First-principles data

Crystal, Symmetry, System, Theory, Remark, Calculated band gap [eV], lab value
fluorite-type PtAl2, Fm-3m, -2.4% uniaxial strain along [111], TPSS, -, 0.00, "unstrained PtAl2 (Fm-3m): band gap 0 eV (a metal, no gap)"
AsGa2InN2, "Cm, no. 8", -, HSE06 hybrid DFT, -, 0.00, -
RuSn2, "I4/mcm, no. 140", -, HSE06 hybrid DFT, -, 0.00, -
ordered Ba0.125Sr0.875Pb2, "Pm, no. 6", -, MGGAC, "doubtful: the cells may differ in a second way, such as a distortion that only some of them made, so their differences needn't come from the stated change", 0.00, -
BeO, P63/m, at 4.5 GPa, HSE06 hybrid DFT, -, 8.41, "BeO (P63mc) at ambient pressure: band gap 10.5 eV (300 K, average over anisotropy)"
MgNi2Al, P4/mmm, "+2.25% uniaxial strain along [110], other dimensions held", HSE06 hybrid DFT, -, 0.00, -
wolframite-type gallium tantalate, -, -2.4% biaxial strain in the (001) plane, evGW@r²SCAN, -, 5.98, "unstrained GaTaO4 (P2/c): band gap 4.61 eV (powder, diffuse reflectance)"
1T-niobium ditelluride, -, -0.5% uniaxial strain along [1-100], HSE06+D3(BJ), -, 0.00, "unstrained NbTe2 (C2/m): band gap 0 eV (a metal, no gap)"
Co2GaHf, "P4/mmm, no. 123", -, BLYP, -, 0.00, -
Al3CaSr2, "P4/mmm, no. 123", -, HSE06 hybrid DFT, -, 0.00, -
La3C2, P-3m1, -, DFT-LDA, -, 0.00, -
MgNZr3, "Pmmm, no. 47", "-3.6% uniaxial strain along [100], other dimensions held", HSE06 hybrid DFT, -, 0.00, -
C3In2N6, "C2/m, no. 12", "+3% uniaxial strain along [100], other dimensions held", optB88-vdW, -, 0.87, -
SrBi2HfO6, R3, -, HSE12, -, 4.66, -
InRbSe, "Cmcm, no. 63", -, r²SCANh, -, 0.56, -
AgAuLa4Mg6, "Fmm2, no. 42", -, HSEsol, -, 0.00, -
GeSSeSn, "Cm, no. 8", -, DFT-LDA, -, 0.33, -
AsB2P, "I-42d, no. 122", -0.8% biaxial strain in the (100) plane, HSE06 hybrid DFT, -, 1.77, -
Li2MgBr2Cl2, Cmmm, -, HSE06 hybrid DFT, -, 6.30, -
Ca5SrTe6, "C2/m, no. 12", -, HSE06 hybrid DFT, -, 2.35, -
Ni3W, "P6_3/mmc, no. 194", on the lattice of WIr3, r2SCAN meta-GGA, -, 0.00, -
BaLiSScSe2, "Cmcm, no. 63", "+2% biaxial strain in the (100) plane, other dimensions held", evGW0@r²SCAN, -, 2.98, -
Ba4SrO5, I4/m, -, DD-r²SCANH, -, 4.57, -
Hg2PdY3, "P-3m1, no. 164", -, WC, -, 0.00, -
P2ScY2Zr, "Immm, no. 71", -, OFR2, -, 0.00, -
Ge2Sc2Se5, "R3m, no. 160", -, rVV10, -, 0.00, -
CuNiSrZn, "R3m, no. 160", -, HSE06 hybrid DFT, -, 0.00, -
La2OS2, P4/nmm, -, TASK, -, 0.97, -
MoNbPd, "P4/nmm, no. 129", -, optB88-vdW, -, 0.00, -
Au2CdS4Si, "I-42m, no. 121", -, r²SCAN+SOC, -, 0.37, -
Cu4Sb2Sr, "R-3m, no. 166", -, r²SCAN+SOC, -, 0.00, -
SnSi4C, Cm, -, HSE12s, -, 0.00, -